Computed values

- Ni7AlP (space group Pmmm): DFT (LDA) calculated band gap 0.00 eV
- CdKCl3 (space group Pnma): hybrid DFT (HSE06) calculated band gap 5.07 eV
- TaW2MoTcO15 (space group P21): hybrid DFT (HSE06) calculated band gap 1.77 eV
- TiTl4SiO10 (space group P21/m): HSEsol calculated band gap 1.69 eV
- Ga2Hf (space group I41/amd): DFT (r2SCAN) calculated band gap 0.00 eV
- PbHf7Zr8O32 (space group I-42m): hybrid DFT (HSE06) calculated band gap 4.21 eV
- Ti2Ca3O7 (space group Cmc21), start: r²SCAN: GW (G0W0 from r²SCAN) calculated band gap 4.47 eV [measured: band gap = 3.94 eV (single crystal, 300 K, optical absorption)]
- BiAlB2O6 (space group R-3c): G0W0 with spin-orbit coupling calculated band gap 5.38 eV
- Cs8S4H7Se3F (space group Pm): hybrid DFT (HSE06) calculated band gap 3.67 eV
- Mg2YGd2Si3O11N (space group I-4): hybrid DFT (HSE06) calculated band gap 3.68 eV
- MoZr22CaO24N16 (space group Pm): r²SCANh calculated band gap 2.75 eV
- Mg2CaN2 (space group P-3m1): hybrid DFT (HSE06) calculated band gap 3.27 eV [measured: band gap = 3.2 eV (trigonal P-3m1, powder, 300 K, diffuse reflectance)]
- Mg22Ti6O27 (space group P-1): hybrid DFT (HSE06) calculated band gap 1.16 eV
- BaBi2O6 (space group P-31m): hybrid DFT (HSE06) calculated band gap 2.82 eV [measured: band gap = 1.93 eV (PbSb2O6 type)]
- CuAl3PN5 (space group P21): DFT (r2SCAN) calculated band gap 2.66 eV
- Ta2ReSn (space group P4/nmm): DFT (r2SCAN) calculated band gap 0.00 eV
- Be5Sb2Te4 (space group I41/amd): hybrid DFT (HSE06) calculated band gap 1.43 eV
- AlHg2NaO4 (space group P2/c): hybrid DFT (HSE06) calculated band gap 3.07 eV
- rutile (TiO2): hybrid DFT (HSE06) calculated band gap 3.38 eV [measured: band gap = 3.03 eV (rutile, single crystal, at low temperature, 2pxy exciton peak at same energy, photoabsorption)]
- LiNaSiB3 (space group R-3m): hybrid DFT (HSE06) calculated band gap 2.00 eV
- SnRu2Dy2 (space group Immm): DFT (r2SCAN) (remark: 4f levels left out) calculated band gap 0.00 eV
- Nb6Ti5CdO26 (space group P2/m): hybrid DFT (HSE06) calculated band gap 3.56 eV
- W2Sc2MgBa5O15 (space group R-3m): hybrid DFT (HSE06) calculated band gap 4.08 eV
- NiAg2EuC16N12 (space group Pm): hybrid DFT (HSE06) calculated band gap 1.94 eV